DFT results

Compound	Space group	System	measured	Functional	Remark	Result
K2PtBr6	P4/mnc, No. 128	-	K2PtBr6 (Fm-3m): volume 30.80 Å³/atom (diffraction)	DFT (PBEsol)	-	volume 29.6 A^3/atom
CSe2	P42/mnm, No. 136	at 3 GPa	-	vdW-DF2	-	volume 26.3 A^3/atom
BaCoZnAl	R3m, No. 160	-	-	HSE06 hybrid DFT	-	computed bandgap energy 0.00 eV
CaAl2S4	I422, No. 97	-	-	r2SCAN meta-GGA	-	volume 22.0 A^3/atom
CdCrF6	R-3, No. 148	-	-	HSE06 hybrid DFT	-	computed bandgap energy 3.17 eV
C7H5Cl2NO2	P-1, No. 2	in the C7H5Br2NO2 lattice	-	r²SCAN+D3(BJ)	-	nearest-neighbor distance averaged over all atoms 1.219 angstrom; mean first-shell distance at the Cl site 1.732 angstrom
RuNi2Al3	P-3m1, No. 164	-	-	MACE-MPA-0 (machine-learned potential)	-	isotropic shear modulus μ (Hill approximation) 67.40 GPa; Young's modulus E in the Hill approximation 179.4 GPa; C11 297.2 GPa; C12 130.1 GPa; C13 101.0 GPa; C33 336.1 GPa
MgSnBi2	I-42d, No. 122	at 6 GPa	-	r2SCAN meta-GGA	-	lattice constant a 6.429 angstrom; lattice constant c 12.78 angstrom; density 7.055 g/cc; nearest-neighbor distance averaged over all atoms 2.759 angstrom; shortest bond length from Mg to its first coordination sphere 2.739 angstrom; maximum distance from Mg to its first-shell neighbors 2.739 angstrom
Sc2MnCuGa4	Amm2, No. 38	-	-	GAM	-	density of states N(E) averaged over approximately EF ± 0.2 eV 0.510 states/eV per atom; spin polarization ratio near the Fermi energy -41.74 %; largest on-site spin moment 3.085 μB
Eu2MgZnAl6	C222	-	-	PET-OMat-S (machine-learned potential)	-	volume 21.7 A^3/atom
SrTa4O11	P6322, No. 182	at 4 GPa	-	HSE06 hybrid DFT	-	computed bandgap energy 5.14 eV
Ni9ZnSn2	P4/mmm, No. 123	-	-	r2SCAN meta-GGA	-	computed bandgap energy 0.00 eV
Sr4AgCu3	Pmm2, No. 25	-0.5% uniaxial strain parallel to [100]	-	r2SCAN meta-GGA	-	density of states N(E) averaged over approximately EF ± 0.2 eV 0.541 states/eV per atom; strain-induced change in total energy 0.115 meV/atom; stress along the uniaxial loading direction (positive for tension) -0.139 GPa
Pd2CuSn	P4/mmm, No. 123	-	-	r2SCAN meta-GGA	-	volume 15.4 A^3/atom
AgAuZnSiS4	I-4, No. 82	-	-	HSE06 hybrid DFT	-	computed smallest direct gap 1.997 eV
AuInGeSe2S2	C2	-0.8% uniaxial strain along [100]	-	DFT-LDA	-	computed smallest direct gap 0.753 eV
C10H8N2O2	P21/c	-	-	HSE06+D3(BJ)	-	computed bandgap energy 3.95 eV
LaMgAl4	F-43m, No. 216	-	-	r2SCAN meta-GGA	without LO-TO splitting	maximum zone-center phonon frequency (no LO-TO splitting) 359 cm-1
Mo3Sb	Pm-3n	+1% biaxial strain in the (001) plane	-	DFT (PBEsol)	-	volume 16.4 A^3/atom
Ta4V	I4/m, No. 87	-	-	optB86b-vdW	-	density of states N(E) averaged over approximately EF ± 0.2 eV 1.488 states/eV per atom
CdMg5S5Se	P3m1, No. 156	-	-	HSE06 hybrid DFT	-	computed smallest direct gap 3.336 eV; hole eff. mass (directional harmonic avg.) 0.730 m₀
La2NiZnO6	R-3	-	-	rSCAN	doubtful: it includes the strain energy of another functional's geometry	enthalpy of formation -2.59 eV/atom
Ni8N	Fm-3m, No. 225	AFM, alternating (111) planes	-	TASK	-	density of states N(E) averaged over approximately EF ± 0.2 eV 1.198 states/eV per atom; largest on-site spin moment 0.842 μB
Ba4Fe	Pm-3m, No. 221	-	-	r2SCAN meta-GGA	-	density 3.606 g/cc; nearest-neighbor distance averaged over all atoms 3.536 angstrom; lattice constant a 6.532 angstrom; average nearest-neighbor distance at the 6-coordinate Fe site 3.266 angstrom